DFT results

[r2SCAN+D3(BJ)] ordered AuCl₀.₅Br₀.₅ (P4/mmm) (remark: doubtful): electronic density of states near the Fermi level (within about 0.2 eV) = 0.147 states/eV per atom
[DFT (LDA)] ordered In₀.₂₅Ga₀.₇₅Te (P3m1): electronic density of states near the Fermi level (within about 0.2 eV) = 0.020 states/eV per atom, isotropic shear modulus μ (Hill approximation) = 16.10 GPa, Hill-averaged Young's modulus = 40.27 GPa, single-crystal elastic constant C11 = 73.15 GPa, single-crystal elastic constant C12 = 20.77 GPa, single-crystal elastic constant C13 = 10.72 GPa
[r2SCAN+rVV10] Sn₂S₂SeTe (P3m1), +1% (0001) biaxial strain: electronic density of states near the Fermi level (within about 0.2 eV) = 0.214 states/eV per atom
[LAK] GeY2O4 (I4/mmm): electronic density of states near the Fermi level (within about 0.2 eV) = 0.262 states/eV per atom
[DFT-r2SCAN] Zr₃LaSi₄ (Pm), -0.75% (001) biaxial strain: electronic density of states near the Fermi level (within about 0.2 eV) = 0.422 states/eV per atom, energy relative to the unstrained structure = 1.356 meV atom⁻¹, half-trace of the in-plane stress tensor (compression negative) = -1.492 GPa
[DFT-PBE] NiCdSe₂ (R3m), -0.8% (0001) biaxial strain: electronic density of states near the Fermi level (within about 0.2 eV) = 0.836 states/eV per atom, mean Fermi velocity ⟨vF⟩ = 3.141 10⁵ m/s, spin polarization near the Fermi level = -29.67 %, largest atomic spin magnetic moment = 0.634 Bohr magnetons, energy relative to the unstrained structure = 0.983 meV atom⁻¹, half-trace of the in-plane stress tensor (compression negative) = -0.571 GPa
[BLYP] Ru3Co (Pmm2), on the lattice of Ru3Rh: electronic density of states near the Fermi level (within about 0.2 eV) = 1.247 states/eV per atom, mean Fermi velocity ⟨vF⟩ = 3.328 10⁵ m/s, spin polarization near the Fermi level = -0.54 %, largest atomic spin magnetic moment = 1.024 Bohr magnetons
[DFT-PBE] Ni₄Pt₂FeCo (Pmmm), +1.6% biaxial (001) strain at constant perpendicular cell length: electronic density of states near the Fermi level (within about 0.2 eV) = 1.199 states/eV per atom, spin polarization near the Fermi level = -68.05 %, largest atomic spin magnetic moment = 2.959 Bohr magnetons
[DFT-PBEsol] Pb3Ge2Sn (P3m1): electronic density of states near the Fermi level (within about 0.2 eV) = 0.196 states/eV per atom
[vdW-DF-C09] Pd (Fm-3m): electronic density of states near the Fermi level (within about 0.2 eV) = 2.119 states/eV per atom, mean Fermi velocity ⟨vF⟩ = 2.899 10⁵ m/s, ħω_p (directional average) = 7.369 eV, (ρλ)_avg over directions = 4.195 10⁻¹⁶ Ω m²; vs observed: plasma energy 5.46 eV (Drude fit by eye to infrared optical constants)
[rev-vdW-DF2] NiPTe₃ (R3̄): electronic density of states near the Fermi level (within about 0.2 eV) = 0.712 states/eV per atom
[rev-vdW-DF2] GaInNSb (P3m1), at 1.5 GPa: electronic density of states near the Fermi level (within about 0.2 eV) = 0.206 states/eV per atom, mean Fermi velocity ⟨vF⟩ = 3.951 10⁵ m/s
[DFT-PBE] BC8 germanium: electronic density of states near the Fermi level (within about 0.2 eV) = 0.199 states/eV per atom, E − E(P63/mmc) = 127.8 meV atom⁻¹
[DFT-PBE] C15 Ir₂La, -4.5% biaxial (001) strain at constant perpendicular cell length (remark: doubtful): electronic density of states near the Fermi level (within about 0.2 eV) = 0.493 states/eV per atom
[DFT-PBEsol] D023 zirconium trialuminide (I4/mmm), +2% biaxial (001) strain at constant perpendicular cell length: electronic density of states near the Fermi level (within about 0.2 eV) = 0.288 states/eV per atom, energy relative to the unstrained structure = 11.63 meV atom⁻¹, half-trace of the in-plane stress tensor (compression negative) = 5.159 GPa
[DFT-PBEsol] tetragonal yttrium dicarbide: electronic density of states near the Fermi level (within about 0.2 eV) = 0.248 states/eV per atom, mean Fermi velocity ⟨vF⟩ = 9.524 10⁵ m/s
[DFT (LDA)] hexagonal antiperovskite Ba₃NaN: electronic density of states near the Fermi level (within about 0.2 eV) = 0.656 states/eV per atom
[PBE+D3(BJ)] ZrHfSe₂Te₂ (Pm), -1.6% axial strain in the [001] direction: electronic density of states near the Fermi level (within about 0.2 eV) = 0.221 states/eV per atom, energy relative to the unstrained structure = 1.940 meV atom⁻¹, uniaxial stress σ (positive in tension) = -1.393 GPa
[DFT-r2SCAN] NbWC₂ (P4/mmm), lattice parameters set to TaNbC₂ values: electronic density of states near the Fermi level (within about 0.2 eV) = 0.424 states/eV per atom, mean Fermi velocity ⟨vF⟩ = 7.797 10⁵ m/s, isotropic shear modulus μ (Hill approximation) = 176.9 GPa, Hill-averaged Young's modulus = 442.6 GPa, single-crystal elastic constant C11 = 510.4 GPa, single-crystal elastic constant C12 = 233.5 GPa
[DFT-PBE] NiPd₂PtSi₄ (Pm), +1.5% (001) biaxial strain: electronic density of states near the Fermi level (within about 0.2 eV) = 0.275 states/eV per atom
[DFT-PBEsol] PbIn₂P₂ (Cmcm), +1.6% uniaxial deformation along [100], cell otherwise fixed (remark: doubtful: the k-mesh, or the interpolation on it, may be too coarse): electronic density of states near the Fermi level (within about 0.2 eV) = 0.314 states/eV per atom
[DFT-PBE] LiLa2ZnGa2 (P-6m2): electronic density of states near the Fermi level (within about 0.2 eV) = 1.228 states/eV per atom
[DFT-r2SCAN] MoW₃VC₄N (Cm), +2.25% axial strain in the [100] direction: electronic density of states near the Fermi level (within about 0.2 eV) = 0.143 states/eV per atom, energy relative to the unstrained structure = 12.08 meV atom⁻¹, uniaxial stress σ (positive in tension) = 16.94 GPa
[DFT-PBEsol] InAlPSb (P3m1): electronic density of states near the Fermi level (within about 0.2 eV) = 0.090 states/eV per atom